Task: estimate the PET-OMat-S (machine-learned potential) result for TaVN2 (P3m1) (remark: doubtful: it relaxed to a cell whose proportions differ from the given one's by over 8%; without LO-TO splitting).
Answer: highest optical phonon frequency at Γ 548 cm⁻¹

Q: What does LDA give for Au4 In7 Sb1 (Amm2, #38)?
A: The computed energy band gap is 0.0 eV.

Task: estimate the PBE+D4 result for ordered Hg₀.₇₅Zn₀.₂₅ (Pm-3m, #221).
Answer: average volume per atom 22 Å³ per atom

Task: estimate the PBE+U result for Cr2 O7 Pb3 (Cmc2₁, #36).
Answer: magnetic moment 0.0 Bohr magnetons per atom

Q: What does LDA give for HfTiSe4 (Cmmm)?
A: The average volume per atom is 23 Å³ per atom.

Q: What does EAM (force field) give for CuAu3 (Pm-3m)?
A: The v_L (polycrystal) is 3.466 km/s, the transverse acoustic velocity v_T in polycrystalline form is 1.478 km/s and the Debye temperature Θ_D from the average sound velocity is 198.6 K.

Task: estimate the GLLB-SC result for Ga3Al3P2As4 (P3m1) (+2.25% shear strain between [1-100] and [0001]).
Answer: hole effective mass m_h* harmonically averaged over directions 0.241 m0

Task: estimate the PBEsol result for ordered BaZr₀.₅Ti₀.₅O₃ (P4/mmm, #123) (starting from the P4mm structure).
Answer: computed energy band gap 1.8 eV
When BaZr0.5Ti0.5O3 (alloy, Pm-3m) is measured, the band gap is 3.3 eV (diffuse reflectance).

Q: What does r2SCAN give for ordered Ta₀.₅Nb₀.₅C (Pmm2, #25)?
A: The average DOS within approximately ±0.2 eV of the Fermi level is 0.792 states/eV per atom.

Task: estimate the PBEsol result for Fe3 Ni4 Pt1 (P4/mmm, #123) (+0.5% [001] uniaxial strain).
Answer: average volume per atom 11 Å³ per atom

Q: What does r2SCAN give for Re1 Se8 W3 (P-6m2, #187) (remark: doubtful: it includes the strain energy of another functional's geometry)?
A: The formation energy per atom is -0.5 eV per atom.

Task: estimate the PBE result for Li1 Mg14 O16 Sb1 (P4/mmm, #123).
Answer: computed min. direct gap 1.522 eV